Calculated properties

DFT (PBEsol) gives Ag substituting for Al (site 1 of 3) in TiAl2 (Cmmm) (1 in 24) a density of states within about 0.4 eV of the Fermi level of 0.506 states/eV per atom.

HSE12s predicts that an Ag-on-Ir substitution in intermetallic IrIn$_{6}$ (P4/mmm) (1 of 4 replaced) has a density of states within about 0.4 eV of the Fermi level of 0.424 states/eV per atom.

optB88-vdW gives the lanthanum silver fluoride La$_{2}$AgF$_{8}$ (C2/m) a density of states within about 0.4 eV of the Fermi level of 0.250 states/eV per atom.

rVV10 predicts that Pd3Se4 (C2/m) has a density of states within about 0.4 eV of the Fermi level of 0.466 states/eV per atom.

HISS+SOC gives intermetallic IrAl$_{3}$ (P6$_{3}$/mmc) a density of states within about 0.4 eV of the Fermi level of 0.159 states/eV per atom.

HSEsol gives substitutional Hg on the Al site (next to 6 Al, 1 Co, 1 Cu and 3 Rh) in intermetallic RhCoCu₂Al₆ (P3m1) (1 out of 18) a density of states within about 0.4 eV of the Fermi level of 0.287 states/eV per atom.

HISS predicts that a neutral missing Sr atom in intermetallic SrAgIn$_{2}$ (Cmcm) (32-atom supercell) has a density of states within about 0.4 eV of the Fermi level of 0.330 states/eV per atom.

HSE06 hybrid DFT predicts that a Cu-on-Ni substitution (site 6 of 6) in intermetallic Co$_{5}$Pt$_{3}$Ni$_{6}$ (P3m1) (doped with 16.7% copper) has a density of states within about 0.4 eV of the Fermi level of 0.411 states/eV per atom, a spin polarisation near the Fermi level of -38.39 %, a net spin moment of the cell of 15.33 μB and a largest spin moment on one atom of 2.313 μB.

HSE06 hybrid DFT predicts that intermetallic SrRh$_{2}$ (P6$_{3}$/mmc) has a density of states within about 0.4 eV of the Fermi level of 0.629 states/eV per atom.

WC gives a Ti-on-Ca substitution (11-fold site) in calcium gold germanide Ca$_{2}$AuGe$_{2}$ (C2/m) (1 of 12 replaced) a density of states within about 0.4 eV of the Fermi level of 0.337 states/eV per atom.

r2SCAN+D3(BJ)-ATM+SOC predicts that neutral interstitial Sn in intermetallic Ag$_{6}$InSn (P$\bar{6}$m2) (24-atom supercell) (remark: doubtful) has a density of states within about 0.4 eV of the Fermi level of 0.254 states/eV per atom.

r2SCAN meta-GGA gives a neutral missing La atom (next to 5 As and 1 Bi) in La$_{5}$As$_{4}$Bi (I4/mmm) (30-atom supercell) a density of states within about 0.4 eV of the Fermi level of 0.228 states/eV per atom.

BEEF-vdW gives In substituting for Al (site 1 of 2) in Ga3AlN3As (Cm) (1 in 4) a density of states within about 0.4 eV of the Fermi level of 0.045 states/eV per atom.

r2SCAN+SOC gives a neutral Pd-on-Bi antisite defect in intermetallic Mg$_{2}$PdBi (P4/mmm) (32-atom supercell) a density of states within about 0.4 eV of the Fermi level of 0.329 states/eV per atom.

HSE12s predicts that La$_{6}$Pt$_{4}$CuAuIn$_{6}$ (P$\bar{6}$2m) has a density of states within about 0.4 eV of the Fermi level of 0.513 states/eV per atom and an energy of mixing from La3Pt2CuIn3 and La3Pt2AuIn3 in the P-62m structure of 1.862 meV/atom.

r2SCAN+D3(BJ)-ATM predicts that intermetallic Zr$_{2}$AuAl$_{2}$ (C2/m) has a density of states within about 0.4 eV of the Fermi level of 0.560 states/eV per atom.

DFT (PBEsol) predicts that an Ag-on-Rh substitution (site 2 of 3) in intermetallic IrRh$_{5}$Pt$_{4}$ (P4/mmm) (doped with 10% silver) has a density of states within about 0.4 eV of the Fermi level of 1.377 states/eV per atom.

HSE06 hybrid DFT predicts that intermetallic Pd$_{6}$AlIn (Fm$\bar{3}$m) has a density of states within about 0.4 eV of the Fermi level of 0.549 states/eV per atom, a shear modulus (Hill average) of 33.07 GPa, a Young's modulus (Hill average) of 92.88 GPa, an elastic constant C11 of 172.4 GPa, an elastic constant C12 of 156.7 GPa and an elastic constant C44 of 76.57 GPa.

HSE06 hybrid DFT gives intermetallic Mg$_{2}$Cu$_{3}$Ga (P6$_{3}$/mmc) a density of states within about 0.4 eV of the Fermi level of 0.230 states/eV per atom.

HSE06 hybrid DFT gives a neutral Rh-on-Ta antisite defect in intermetallic TaRuRh$_{2}$ (P4/mmm) (32-atom supercell) a density of states within about 0.4 eV of the Fermi level of 0.573 states/eV per atom.

r2SCAN+SOC predicts that Na on a lattice site (12-fold site) in Cr (Pm$\bar{3}$n) (1 of 32 replaced) has a density of states within about 0.4 eV of the Fermi level of 0.831 states/eV per atom.

r2SCAN meta-GGA predicts that intermetallic Nb$_{2}$Pd (P4/nmm) has a density of states within about 0.4 eV of the Fermi level of 0.790 states/eV per atom.

MS1 predicts that C16 Al$_{2}$Cu has a density of states within about 0.4 eV of the Fermi level of 0.332 states/eV per atom.

r2SCAN-L predicts that In substituting for Si in B20 NiSi (P213) (1 in 16) (remark: doubtful: the average over energy may be far from the value at the Fermi level itself, and can even change the other way) has a density of states within about 0.4 eV of the Fermi level of 0.343 states/eV per atom.

HSE06 hybrid DFT predicts that a Pt-on-Cu substitution (site 2 of 3) in intermetallic Sr$_{4}$Cu$_{3}$Ga (Pmm2) (1 of 12 replaced) has a density of states within about 0.4 eV of the Fermi level of 0.555 states/eV per atom.

DFT (PBEsol) gives a Fe-on-Si substitution (site 1 of 3) in niobium silicide Nb$_{5}$Si$_{3}$ (Fmmm) (1 of 12 replaced) a density of states within about 0.4 eV of the Fermi level of 0.489 states/eV per atom, a spin polarisation near the Fermi level of -6.88 %, a net spin moment of the cell of 2.029 μB and a largest spin moment on one atom of 1.745 μB.

DFT-LDA gives the magnesium copper arsenide MgCuAs (P3m1) (remark: doubtful: the average over energy may be far from the value at the Fermi level itself, and can even change the other way) a density of states within about 0.4 eV of the Fermi level of 0.156 states/eV per atom.

DFT (PBEsol) gives a neutral missing Si atom in neptunium silicide NpSi$_{2}$ (C2/c) (24-atom supercell) a density of states within about 0.4 eV of the Fermi level of 2.005 states/eV per atom, a net spin moment of the cell of 0.045 μB and a largest spin moment on one atom of 3.269 μB.

DFT (PBEsol) predicts that Mn substituting for Fe in YFeC (P42/mmc) (1 in 8) has a density of states within about 0.4 eV of the Fermi level of 0.772 states/eV per atom, a spin polarisation near the Fermi level of -30.54 %, a net spin moment of the cell of 9.669 μB and a largest spin moment on one atom of 1.944 μB.

BEEF-vdW predicts that a neutral missing P atom (site 2 of 3) in In$_{6}$AlP$_{3}$As$_{4}$ (Cm) (42-atom supercell) has a density of states within about 0.4 eV of the Fermi level of 0.399 states/eV per atom.

GAM gives a neutral Ta vacancy (17-fold site) in Ta5Si3N (P63/mcm) (36-atom cell) a density of states within about 0.4 eV of the Fermi level of 0.413 states/eV per atom.

DFT-LDA predicts that L21 Co$_{2}$FeAl has a density of states within about 0.4 eV of the Fermi level of 0.620 states/eV per atom, a spin polarisation near the Fermi level of -30.40 % and a largest spin moment on one atom of 2.634 μB. In the lab, CoFe0.5Al0.5 (Pm-3m) shows an ordered moment of 2.68 μB (film, 10 nm, for Fe, 300 K, XMCD sum rules).